Calculated properties

Within BEEF-vdW, Cu3N (Pm-3m) (remark: without LO-TO splitting) is found to have a top optical phonon of 601 cm⁻¹. Experimentally, Cu3N (cubic anti-ReO3, Pm-3m) has a highest zone-centre phonon of 629.1 cm⁻¹ (film, FTIR reflectivity and transmissivity).
Within PBE+U, K2CrO4 (Pnma) (remark: without LO-TO splitting) is found to have a top optical phonon of 930 cm⁻¹.
Within BEEF-vdW, orthorhombic YFeO3 (Pnma) (remark: without LO-TO splitting) is found to have a top optical phonon of 550 cm⁻¹.
perovskite YTiO₃ was studied in B3LYP (remark: without LO-TO splitting), where its top optical phonon equals 651 cm⁻¹. In experiments on it, the highest zone-centre phonon is 650 cm⁻¹ (single crystal, 80 K, polarized Raman scattering).
Within PET-MAD, harmonic, on a structure that the potential relaxed and DFT didn't, alpha-magnesium (remark: without LO-TO splitting) is found to have a top optical phonon of 257 cm⁻¹. When Mg (P63/mmc) is measured, the highest zone-centre phonon is 7.23 THz (hcp, 290 K, Γ3+ mode, from force-constant fit to measured phonon data).
EuPd₂Si₂ (I4/mmm) was studied in DFT-PBE (remark: without LO-TO splitting), where its top optical phonon equals 354 cm⁻¹. Experimentally, EuPd2Si2 (I4/mmm) has a highest zone-centre phonon of 339 cm⁻¹ (tetragonal ThCr2Si2-type, single crystal, 300 K, Raman scattering).
Within vdW-DF2, parascandolaite (potassium magnesium fluoride) (remark: without LO-TO splitting) is found to have a top optical phonon of 441 cm⁻¹. Experiment gives KMgF3 (Pm-3m) a highest zone-centre phonon of 498 cm⁻¹ (cubic perovskite, highest of three infrared-active f1u modes, infrared absorption).
monoclinic lanthanum vanadate was studied in AM05 (remark: without LO-TO splitting), where its top optical phonon equals 884 cm⁻¹. In experiments on LaVO4 (P21/c), the highest zone-centre phonon is 881 cm⁻¹ (monazite, infrared).
O3-lithium cobalt oxide was studied in hybrid DFT (HSE06) (remark: without LO-TO splitting), where its top optical phonon equals 632 cm⁻¹. As measured, LiCoO2 (R-3m) has a highest zone-centre phonon of 595 cm⁻¹ (rhombohedral layered, Raman spectroscopy).
zinc-blende GaP (F-43m) was studied in optB86b-vdW (remark: without LO-TO splitting), where its top optical phonon equals 350 cm⁻¹. In experiments on GaP (F-43m), the highest zone-centre phonon is 367 cm⁻¹ (zinc blende, Raman spectroscopy).
Within LAK, spinel zinc ferrite (remark: without LO-TO splitting) is found to have a top optical phonon of 653 cm⁻¹. Experimentally, it has a highest zone-centre phonon of 647 cm⁻¹ (spinel, 300 K, Raman spectroscopy).
Within hybrid DFT (HSE06), orthorhombic strontium bismuth niobate (remark: without LO-TO splitting) is found to have a top optical phonon of 904 cm⁻¹.
Within rev-vdW-DF2, beta-silicon carbide (remark: without LO-TO splitting) is found to have a top optical phonon of 779 cm⁻¹. When it is measured, the highest zone-centre phonon is 797.5 cm⁻¹ (3C (zinc blende), 292 K, FTIR reflectance).
Within r²SCAN+D3, Rb2ZrF6 (P-3m1) (remark: without LO-TO splitting) is found to have a top optical phonon of 581 cm⁻¹.
zinc-blende ZnSe was studied in DFT-PBE (remark: without LO-TO splitting), where its top optical phonon equals 194 cm⁻¹. Measurements on ZnSe (F-43m) find a highest zone-centre phonon of 205 cm⁻¹ (zinc blende, powder, 300 K, Raman scattering).
aluminum nitride (F4̄3m) was studied in r²SCANh (remark: without LO-TO splitting), where its top optical phonon equals 670 cm⁻¹. In experiments on AlN (F-43m), the highest zone-centre phonon is 646 cm⁻¹ (film, infrared spectroscopic ellipsometry).
wurtzite zinc oxide was studied in r²SCAN+D3 (remark: without LO-TO splitting), where its top optical phonon equals 550 cm⁻¹. In experiments on it, the highest zone-centre phonon is 552 cm⁻¹ (the silent B1 mode, at 10 K, by inelastic neutron scattering, on a single crystal).
wolframite-type magnesium tungstate (P2/c) was studied in DFT-PBE (remark: without LO-TO splitting), where its top optical phonon equals 883 cm⁻¹. Experiment gives it a highest zone-centre phonon of 916.8 cm⁻¹ (wolframite, 298 K, highest Raman-active mode, Ag; infrared modes not listed, Raman spectroscopy).
rutile tin dioxide was studied in PBEsol, harmonic, on the crystal relaxed again in that (remark: without LO-TO splitting), where its top optical phonon equals 733 cm⁻¹. Experimentally, SnO2 (P42/mnm) has a highest zone-centre phonon of 779.5 cm⁻¹ (rutile, powder, 80 K, Raman spectroscopy).
Within B3LYP, chromia (R3̄c) (remark: without LO-TO splitting) is found to have a top optical phonon of 679 cm⁻¹.
titanium aluminum carbide 312 MAX phase was studied in r²SCAN, harmonic (remark: without LO-TO splitting), where its top optical phonon equals 672 cm⁻¹. When Ti3AlC2 (P63/mmc) is measured, the highest zone-centre phonon is 663 cm⁻¹ (by Raman scattering).
spinel ZnCr2S4 (Fd-3m) was studied in r²SCAN+rVV10 (remark: without LO-TO splitting), where its top optical phonon equals 392 cm⁻¹.
rock-salt rubidium chloride (Fm3̄m) was studied in BLYP (remark: without LO-TO splitting), where its top optical phonon equals 95 cm⁻¹. As measured, RbCl (Fm-3m) has a highest zone-centre phonon of 118 cm⁻¹ (film, far-infrared transmission).
Within vdW-DF-cx, γ-copper(I) iodide (F4̄3m) (remark: without LO-TO splitting) is found to have a top optical phonon of 139 cm⁻¹. In experiments on it, the highest zone-centre phonon is 133.3 cm⁻¹ (zinc blende (gamma), single crystal, 10 K, first-order Raman scattering).